Compound & Space group & Case & lab value & Functional & Remark & Result \\
\hline
bismuth-I & - & - & - & PBE+D3(BJ) & doubtful & density of states within about 0.2 eV of the Fermi level 0.068 states/eV per atom \\
CGeSnTa & P3m1 & at 3 GPa & - & SCAN & - & density of states within about 0.2 eV of the Fermi level 0.602 states/eV per atom \\
TaNbCo6 & P4/mmm & +4.5% uniaxial strain along [001], other dimensions held & - & PBE & - & density of states within about 0.2 eV of the Fermi level 1.050 states/eV per atom \\
face-centered cubic cobalt & - & - & Young's modulus 199.7 GPa (β (fcc), 298 K), C11 225 GPa (298 K); Co (P63/mmc): shear modulus 80 GPa (298 K) & PBE & - & density of states within about 0.2 eV of the Fermi level 1.181 states/eV per atom; mean Fermi velocity 3.730 10⁵ m/s; spin polarisation near the Fermi level -73.59 %; shear modulus (Hill average) 104.0 GPa; Young's modulus (Hill average) 269.1 GPa; elastic constant C11 299.8 GPa \\